Computed values

Crystal, Space group, Functional, Cell volume per atom [Å³ per atom], lab value
A15 Nb₃Ga, No. 223, r2SCAN meta-GGA, 17, volume 17.21 Å³/atom (diffraction)